DFT results

[GGA-PBEsol] H2NaO4S2 (space group C2, monoclinic), substitutional selenium on the sulfur site (Se_S) (2-fold site), 1 of 8 replaced (remark: doubtful: the cell isn't fully relaxed): computed widest gap in the density of states around E_F = 3.109 eV, computed ε(lowest unoccupied) − ε(highest occupied) = 3.109 eV
[GGA-PBEsol] chalcopyrite copper gallium disulfide, substitutional beryllium on the copper site (Be_Cu), 1 of 8 replaced: computed widest gap in the density of states around E_F = 0.830 eV, computed ε(lowest unoccupied) − ε(highest occupied) = 0.000 eV; vs experiment: undoped CuGaS2 (I-42d): band gap = 2.43 eV
[sX-LDA] 8H-ZnS (space group P63mc): computed widest gap in the density of states around E_F = 3.108 eV, computed ε(lowest unoccupied) − ε(highest occupied) = 3.108 eV; vs experiment: band gap = 3.83 eV (8H)
[SCAN0] antiferrodistortive strontium titanium oxide, substitutional lead on the strontium site (Pb_Sr), 1 of 8 replaced: computed widest gap in the density of states around E_F = 4.449 eV, computed ε(lowest unoccupied) − ε(highest occupied) = 4.449 eV; vs experiment: undoped SrTiO3 (perovskite, I4/mcm): band gap = 3.22 eV (single crystal, 8 K, photoluminescence)
[HSE06+D3(BJ)] Te2Br (ditellurium bromide) (space group Pnma, orthorhombic), substitutional chlorine on the bromine site (Cl_Br) (site 2 of 2), 1 of 16 replaced: computed widest gap in the density of states around E_F = 0.672 eV, computed ε(lowest unoccupied) − ε(highest occupied) = 0.672 eV; vs experiment: undoped Te2Br (phase not stated): optical gap = 0.6 eV (powder, diffuse reflectance)
[HSE] F7SnY (space group P2_1, monoclinic): computed widest gap in the density of states around E_F = 7.496 eV, computed ε(lowest unoccupied) − ε(highest occupied) = 7.496 eV
[HSE] Na2ScCrSe4 (space group P2/m): computed widest gap in the density of states around E_F = 1.283 eV, computed ε(lowest unoccupied) − ε(highest occupied) = 1.283 eV, maximum site-projected spin moment = 3.182 μB
[r2SCAN0] Ba3Ti2MnO9 (space group P-3m1), neutral O interstitial, 45-atom cell: computed widest gap in the density of states around E_F = 3.660 eV, computed ε(lowest unoccupied) − ε(highest occupied) = 3.660 eV, total spin magnetic moment of the cell = 9 μB, maximum site-projected spin moment = 2.811 μB
[HSE] BaRb2Se4Sn2 (space group C2/m, monoclinic), substitutional antimony on the selenium site (Sb_Se) (6-fold site), 1 of 12 replaced: computed widest gap in the density of states around E_F = 0.787 eV, computed ε(lowest unoccupied) − ε(highest occupied) = 0.000 eV
[HSE] Mo3O8Zn2 (space group P6_3mc, hexagonal), substitutional lead on the zinc site (Pb_Zn) (6-fold site), 1 of 4 replaced (remark: doubtful: this method may have relaxed the cell to another structure than the given one): computed widest gap in the density of states around E_F = 1.717 eV, computed ε(lowest unoccupied) − ε(highest occupied) = 1.717 eV; vs experiment: undoped Mo3O8Zn2 (polar hexagonal A2Mo3O8 (kamiokite type), P63mc): band gap = 1.75 eV (single crystal, optical transmittance)
[HSE12s] AgInS5Zn3 (space group P1, triclinic): computed widest gap in the density of states around E_F = 2.563 eV, computed ε(lowest unoccupied) − ε(highest occupied) = 2.563 eV
[HSE] Al5As6In2Sb (space group Cm, monoclinic), neutral aluminum vacancy (V_Al) (site 2 of 5), 42-site supercell: computed widest gap in the density of states around E_F = 1.385 eV, computed ε(lowest unoccupied) − ε(highest occupied) = 0.000 eV
[HSE] M'-lutetium tantalate (space group P2/c, monoclinic), substitutional yttrium on the lutetium site (Y_Lu), 1 of 4 replaced: computed widest gap in the density of states around E_F = 5.713 eV, computed ε(lowest unoccupied) − ε(highest occupied) = 5.713 eV
[HSE06+D3(BJ)] In8Te2Se3S3 (space group Pm), Ga substituting for In (site 3 of 8), 1 in 16: computed widest gap in the density of states around E_F = 1.290 eV, computed ε(lowest unoccupied) − ε(highest occupied) = 1.290 eV
[HSE] Ag3AsS4 (silver thioarsenate) (space group Pmn2_1, orthorhombic), substitutional niobium on the arsenic site (Nb_As), 1 of 4 replaced: computed widest gap in the density of states around E_F = 1.827 eV, computed ε(lowest unoccupied) − ε(highest occupied) = 1.827 eV
[M08-SO] Al3BGa2N6 (space group R3, rhombohedral), substitutional mercury on the gallium site (Hg_Ga) (site 2 of 2), 1 of 8 replaced: computed widest gap in the density of states around E_F = 4.376 eV, computed ε(lowest unoccupied) − ε(highest occupied) = 0.000 eV, total spin magnetic moment of the cell = 1 μB, maximum site-projected spin moment = 0.186 μB
[GGA-PBEsol] FKNb2O6Sr (space group Immm, orthorhombic), substitutional titanium on the niobium site (Ti_Nb), 1 of 8 replaced: computed widest gap in the density of states around E_F = 1.873 eV, computed ε(lowest unoccupied) − ε(highest occupied) = 0.000 eV
[r2SCAN+rVV10] Sr2SnO4 (strontium orthostannate) (space group P4_2/ncm, tetragonal): computed widest gap in the density of states around E_F = 3.582 eV, computed ε(lowest unoccupied) − ε(highest occupied) = 3.582 eV; vs experiment: Sr2SnO4 (Cmce): optical gap = 4.6 eV (roughly, at an unstated temperature, by optical absorption)
[HSE] CdMg3S8Zn4 (space group Cm, monoclinic), substitutional antimony on the magnesium site (Sb_Mg) (site 2 of 3), 1 of 6 replaced (remark: doubtful: the run may have ended in a false, metastable or unconverged electronic or spin state): computed widest gap in the density of states around E_F = 0.883 eV, computed ε(lowest unoccupied) − ε(highest occupied) = 0.000 eV, total spin magnetic moment of the cell = 0.500 μB, maximum site-projected spin moment = 0.165 μB
[DFT-LDA] H4O4P2Zn (space group Pmma, orthorhombic): computed widest gap in the density of states around E_F = 4.082 eV, computed ε(lowest unoccupied) − ε(highest occupied) = 4.082 eV
[HSE] Mg3Se4Te4Zn5 (space group Pm, monoclinic), substitutional iodine on the tellurium site (I_Te) (site 3 of 4), 1 of 8 replaced: computed widest gap in the density of states around E_F = 1.948 eV, computed ε(lowest unoccupied) − ε(highest occupied) = 0.000 eV
[DD-r2SCANH] Zn3Al2Sn3N8 (space group P-4): computed widest gap in the density of states around E_F = 2.086 eV, computed ε(lowest unoccupied) − ε(highest occupied) = 2.086 eV
[DFT-LDA] CaCl2O2Pb2, neutral oxygen vacancy (V_O) in a sheet, 35-site supercell (remark: doubtful): computed widest gap in the density of states around E_F = 1.510 eV
[r²SCAN] Sr4Ti3O10 (space group I4/mmm), Br substituting for O (site 1 of 4), 10% Br: computed widest gap in the density of states around E_F = 1.887 eV, computed ε(lowest unoccupied) − ε(highest occupied) = 0.308 eV; vs experiment: Sr4Ti3O10 (I4/mmm): band gap = 3.39 eV (film, 49.3 nm, in the basal plane, ellipsometry and reflectivity)